Heusler ZrCu<sub>2</sub>Al by DFT-r2SCAN -> V/N 14.9 A^3/atom
ZrTiSi [R3m] by DFT-r2SCAN -> theoretical bandgap 0.00 eV
PtGe [No. 194] by DFT-PBEsol -> DOS near E<sub>F</sub> (about ±0.2 eV) 0.437 states/eV per atom, average v<sub>F</sub> 7.828 10⁵ m/s, unscreened plasma energy averaged over polarisation directions 7.420 eV, ab-plane unscreened plasma frequency 7.843 eV, intraband plasma energy for polarisation parallel to the c axis 6.492 eV, orientationally averaged ρλ figure of merit 8.359 10⁻¹⁶ Ω m²
defect chalcopyrite CdIn<sub>2</sub>Te<sub>4</sub> by DFT-PBEsol -> Hill-averaged shear modulus G<sub>H</sub> 14.32 GPa, Hill Young's modulus E<sub>H</sub> 36.30 GPa, elastic stiffness coefficient c<sub>11</sub> 36.85 GPa, elastic stiffness coefficient c<sub>12</sub> 18.91 GPa, elastic stiffness coefficient c<sub>13</sub> 21.01 GPa, elastic stiffness coefficient c<sub>33</sub> 39.28 GPa
IrRh<sub>3</sub> [No. 221] by PET-OMAD-S (machine-learned potential) -> polycrystalline shear wave velocity 3.585 km s⁻¹, elastic-constant Debye temperature T<sub>D</sub> 494.9 K
FeB-type TiB by DFT-PBEsol -> density ρ 4.683 g/cm^3, average nearest-neighbor distance 2.070 Å, lattice parameter a 6.061 Å, b 3.034 Å, c lattice constant 4.526 Å, average B-site bond length (9 nearest neighbors) 2.243 Å [expt.: density 4.56 g/cm³ (orthorhombic, theoretical density), a = 6.14, c = 4.57 Å (polycrystal, Debye-Scherrer X-ray powder diffraction, on the paper's own axes)]
TiAgAl [No. 107] by MACE-MPA-0 (machine-learned potential) -> elastic stiffness coefficient c<sub>44</sub> 85.72 GPa, Poisson's ratio (Voigt–Reuss–Hill average) 0.299, longitudinal wave speed c<sub>L</sub> in a polycrystal 5.516 km s⁻¹, polycrystalline shear wave velocity 2.955 km s⁻¹, elastic-constant Debye temperature T<sub>D</sub> 386.5 K
WMoNSi [Pmm2], on the lattice of WMoCSi by vdW-DF2 -> DOS near E<sub>F</sub> (about ±0.2 eV) 0.487 states/eV per atom, average v<sub>F</sub> 3.661 10⁵ m/s